Simulation summary

r2SCAN meta-GGA run on InAlB2P4 (Pmm2), at 7.5 GPa finished: mean atomic volume = 16 Å³/atom
HSE06 hybrid DFT run on TiCu (Pmma, #51) finished: density of states within about 0.2 eV of the Fermi energy = 0.565 states/eV per atom, spin polarization near the Fermi level = -18.78 %, maximum spin magnetic moment on a single atom = 0.917 μ_B
PBEsol+DMFT run on MoP4 (C2/m, #12) finished: maximum PM-phase persistent d-shell moment = 0.135 μ_B, largest instantaneous d-electron local moment = 1.672 μ_B, QP mass enhancement = 1.085
EAM (force field) run on Ti3Mo2 (R-3m, #166), +1% biaxial strain in the (0001) plane finished: mean atomic volume = 17 Å³/atom
DFT (PBEsol) run on ordered CdS0.4Se0.4Te0.2 (I-4m2, #119) finished: lowest zone-center optical phonon frequency (negative if imaginary) = 29.30 cm^-1, direction-averaged lattice contribution to the thermal conductivity at 300 K = 3.980 W/(m·K), lattice thermal conductivity κ_⊥ (normal to c) at 300 K = 4.503 W/(m·K), orientation-averaged phonon thermal conductivity at 300 K for isotopically pure material = 4.039 W/(m·K)
HSE12s run on LaRuSn (P4/nmm, #129) finished: calculated band gap E_g = 0.0 eV
vdW-DF3-opt2 run on Zr2Ti4CuAgN2 (I4/mmm, #139) finished: mean atomic volume = 15 Å³/atom
vdW-DF-cx run on K4IBrCl2F4 (Amm2) finished: direction-averaged hole mass m_h (harmonic mean) = 2.000 m₀
r2SCAN+SOC run on Sc4Ag4AlIn3 (Imm2) finished: ΔH_f = -0.4 eV/atom
optB88-vdW run on Ga5P3Se3 (Pmm2) (remark: doubtful) finished: electron band mass = 0.11 m₀
DFT (PBEsol) run on AlB2N2P (I-4m2, #119), at 10 GPa finished: mean atomic volume = 9 Å³/atom
r2SCAN meta-GGA run on In2AlBAs4 (Amm2, #38), +2.25% biaxial strain in the (001) plane finished: mean atomic volume = 24 Å³/atom
HSE06 hybrid DFT run on YCo2Ge2 (I4/mmm, #139) (remark: without LO-TO splitting) finished: highest optical phonon frequency at Γ = 318 cm^-1
r2SCAN meta-GGA run on TiGe2 (P6_222, #180) finished: lowest zone-center optical phonon frequency (negative if imaginary) = 106.9 cm^-1
r2SCAN meta-GGA run on GaVO4 (I-4, #82) (remark: doubtful) finished: direction-averaged hole mass m_h (harmonic mean) = 5.106 m₀
r2SCAN+D3(BJ)-ATM run on Li2O (P4_2/mnm, #136), -3.6% biaxial strain in the (110) plane, other dimensions held finished: lowest zone-center optical phonon frequency (negative if imaginary) = 87.87 cm^-1, orientationally averaged electronic relative permittivity ε_r,∞ = 2.812, directionally averaged long-wavelength refractive index = 1.677; vs expt.: unstrained Li2O (Fm-3m): electronic permittivity 2.68 (infrared reflectivity); unstrained Li2O (antifluorite (C1), Fm-3m): refractive index 1.644 (at 589 nm)
HSE06 hybrid DFT run on HfZr2GeO8 (P-42m, #111) finished: calculated band gap E_g = 5.6 eV
DFT-LDA run on NaH2N (P-421m) (remark: without LO-TO splitting) finished: highest optical phonon frequency at Γ = 3221 cm^-1; vs expt.: NaH2N (Fddd): highest zone-centre phonon 3261 cm⁻¹ (powder, 295 K, Raman spectroscopy)
PET-OMAD-S+D3(BJ) (machine-learned potential) run on ordered Cd0.6Hg0.4S (R3m, #160) (remark: without LO-TO splitting) finished: highest optical phonon frequency at Γ = 304 cm^-1
PET-MAD-S 1.6 (machine-learned potential) run on ordered BeZnS1.25Se0.75 (P3m1, #156) finished: ΔH_f = -1.0 eV/atom
BEEF-vdW run on Y3Ag2Al (P4/mmm) finished: density of states within about 0.4 eV of the Fermi energy = 0.812 states/eV per atom
PET-MAD-S 1.6 (machine-learned potential) run on wurtzite SiC, +2.4% biaxial strain in the (11-20) plane, other dimensions held finished: energy difference ΔE with respect to the unstrained lattice = 19.28 meV atom⁻¹, average in-plane stress (tensile positive) = 11.92 GPa
r2SCAN meta-GGA run on BaNi2Ti2O7 (I4/mmm, #139) (remark: not the ground state) finished: density = 5.744 g/cm³, mean distance to the closest neighbouring atom = 2.056 Å, cell length a = 4.025 Å, c-axis lattice parameter = 16.50 Å, average of the 6 shortest interatomic distances from the Ti site = 1.992 Å
PBEsol+DMFT run on paramontroseite VO2, -2% biaxial strain in the (001) plane finished: maximum PM-phase persistent d-shell moment = 0.678 μ_B, largest instantaneous d-electron local moment = 1.587 μ_B, QP mass enhancement = 2.062
DFT (PBEsol) run on Sr5SeS3Te (Cm) (remark: without LO-TO splitting) finished: highest optical phonon frequency at Γ = 227 cm^-1
DFT (PBEsol) run on Zr2Au3Ag (P4mm, #99) finished: elastic constant C33 = 271.5 GPa, elastic constant C44 = 64.39 GPa, Drude ħω_p (rms average over x, y and z) = 2.025 eV, bare in-plane plasma frequency ω_p,ab = 2.174 eV, Drude plasma energy ħω_p along the c axis = 1.688 eV, ρ_0λ averaged over transport directions = 33.73 10⁻¹⁶ Ω m²
r2SCAN meta-GGA run on La2TeSeHF (Imm2) finished: mean atomic volume = 22 Å³/atom
DFT (PBEsol) run on ordered Mg0.5Hg0.5MoN2 (P-3m1, #164) finished: ΔH_f = -0.5 eV/atom
rVV10 run on HfSeTe (P3m1, #156), at 3 GPa (remark: without LO-TO splitting) finished: highest optical phonon frequency at Γ = 202 cm^-1
MACE-MPA-0 (machine-learned potential) run on ordered Ga0.5Al1.5NAs (Cm, #8) (remark: doubtful: it relaxed to a cell whose proportions differ from the given one's by over 8%; without LO-TO splitting) finished: highest optical phonon frequency at Γ = 512 cm^-1
HSE06 hybrid DFT run on Na2Pt2P2S7O (Cm, #8) (remark: doubtful: it includes the strain energy of another functional's geometry) finished: ΔH_f = -0.8 eV/atom
DFT (PBEsol) run on rock-salt GaTe (Fm-3m, #225), +1.5% biaxial strain in the (001) plane (remark: without LO-TO splitting) finished: highest optical phonon frequency at Γ = 115 cm^-1; vs expt.: unstrained GaTe (monoclinic, C2/m): highest zone-centre phonon 283.8 cm⁻¹ (angle-resolved polarized Raman)